Ga₃N₄Y (space group I4̄2m, no. 121)
functional: LDA
volume: 12.6 Å³ per atom

LaScO3 (space group P21/m)
functional: RS-DDH
calculated band gap: 6.11 eV
measured: LaScO3 (Pnma): band gap = 6.0 eV (onset of optical conductivity)

AuTi₂V₂ (space group I4/mmm, no. 139)
functional: MACE-MPA-0 (machine-learned potential)
remark: without LO-TO splitting
highest zone-center phonon: 205 cm⁻¹

CHf₂N₂Zr (space group I4/mmm, no. 139)
functional: PET-OMAD-S (machine-learned potential)
formation energy: -1.67 eV per atom